Simulation summary

| formula | space group | system | method | result | measured |
|---|---|---|---|---|---|
| (001) orthorhombic BaIrIn6 surface | Immm | - | DFT (r2SCAN) | surface energy 0.67 J/m² | - |
| KSmS2 | R-3m | - | a thermal average over PBEsol's bands (fitted to HSE06's) | n-type conductivity effective mass from HSE06 bands 0.567 m₀ | - |
| (101) tetragonal TiCo4Al3 surface | I4/mmm | - | DFT (r2SCAN) | electron work function 3.94 eV | - |
| tetragonal MgBeS2 | I-42d | temperature: 300, grain: 20, mass of: S, mass: 127.6 | Boltzmann equation in the hybrid HSE06, with S's mass set to 127.6 | proportion of lattice thermal conductivity due to interband phonon tunnelling at 300 K (Boltzmann transport, HSE06, modified mass for one element) 0.75 %; proportion of heat-carrying phonon scattering due to 4-phonon interactions at 300 K (Peierls-Boltzmann equation, HSE06 hybrid functional, one element assigned a different mass) 7.6 %; MFP above which phonons carry half of the heat at 300 K (HSE06 Boltzmann transport, mass of one element altered) 94.7 nm; HSE06 phonon BTE thermal conductivity in the a direction at 300 K with a modified mass for one atomic species 23.53 W/(m K); κ_ph,b (300 K, HSE06 BTE, modified mass for one atomic species) 23.53 W/(m K); lattice thermal conductivity along the c axis at 300 K (BTE, HSE06) with the atomic mass of one element altered 19.33 W/(m K) | - |
| monoclinic Sc6AsSe5 | C2/m | - | anisotropic Eliashberg theory in r2SCAN | anisotropic Eliashberg T_c (r2SCAN, with any spin-orbit correction) 0.5 K | - |
| In2Ga3 | R-3m | - | DFT (r2SCAN) | cell volume per atom 21.5 A^3/atom | - |
| rhombohedral ordered Mg0.5Cd0.5Te0.5Se0.5 | R3m | - | r2SCAN+rVV10 | formation energy from the elements -0.92 eV/atom | - |
| orthorhombic CaCd2Se2S | Cmc21 | - | DFT (r2SCAN) | electronic part of the relative permittivity at the r²SCAN level 4.99 | - |
| tetragonal BeZnGe2Sb4 | I-42m | - | HSEsol | theoretical E_g 0.00 eV | - |
| tetragonal In2BiSb | I-42d | - | r2SCAN+rVV10, with independent particles | thin-film extinction coefficient (k) at λ = 193 nm 1.97; thin-film refractive index (n) at λ = 193 nm 0.74 | - |
| FeB2 | Pnma | - | hybrid DFT (HSE06) | κ_lat (a axis, 300 K, HSE06 BTE) 55.05 W/(m K); bb component of the lattice thermal conductivity tensor at 300 K (BTE with HSE06 force constants) 57.29 W/(m K); κ_L,c (300 K, BTE, HSE06) 52.63 W/(m K); phonon mean free path at 50% cumulative lattice thermal conductivity at 300 K (BTE, HSE06) 78.6 nm; κ_L,avg (300 K, isotopically pure, BTE, HSE06) 57.90 W/(m K); τ_4ph⁻¹/τ_tot⁻¹ for heat-carrying phonons at T = 300 K (HSE06, Boltzmann equation) 1.8 % | - |
| tetragonal Ca2ScPt7As3 | I-4m2 | - | Ziman's formula (on r2SCAN's electron-phonon coupling, with PBEsol's spin-orbit correction) | relative temperature coefficient of the electron-phonon resistivity, d(ln ρ)/dT, at 300 K 0.351 % per K | - |
| hexagonal CeOBr2 | P63/mmc | - | HSE06+D3 | magnetization M 0.00 μB/atom | - |
| (0001) rhombohedral Mg3In2Se6 surface | R-3m | - | r2SCAN+rVV10 | surface energy 0.13 J/m² | - |
| (103) orthorhombic Mn4RuAl5 surface | Pmmm | - | DFT (r2SCAN) | electron work function 4.31 eV | - |
| orthorhombic K2Cu3US5 | Cmcm | - | r2SCAN+rVV10 | cell volume per atom 21.4 A^3/atom | volume 21.63 Å³/atom (153 K, diffraction) |